We ran optB86b-vdW on the point defect Mo_Pb in alpha-plumbous oxide (1 in 16) (remark: doubtful: the moment doesn't fit the electron count, so bands are partly filled on this k-mesh) and found that its theoretical widest band gap in the vicinity of the Fermi level is 0.814 eV and its theoretical electronic gap between occupied and empty levels is 0.000 eV. Measurements on undoped PbO (α, P4/nmm) find a band gap of 1.96 eV (direct).
We ran SCAN0 on wolframite-type gallium orthotantalate and found that its theoretical widest band gap in the vicinity of the Fermi level is 6.240 eV and its theoretical electronic gap between occupied and empty levels is 6.240 eV. Experimentally, it has a band gap of 4.61 eV (powder, diffuse reflectance).
When the point defect V_As⁰ in RaAs2O6 [#162] (27-atom cell) is calculated with PBEsol, the theoretical widest band gap in the vicinity of the Fermi level is 2.508 eV and the theoretical electronic gap between occupied and empty levels is 0.342 eV.
We ran HSE06 on Ba2Ag2AsSb [P-6m2] and found that its theoretical widest band gap in the vicinity of the Fermi level is 0.397 eV and its theoretical electronic gap between occupied and empty levels is 0.397 eV.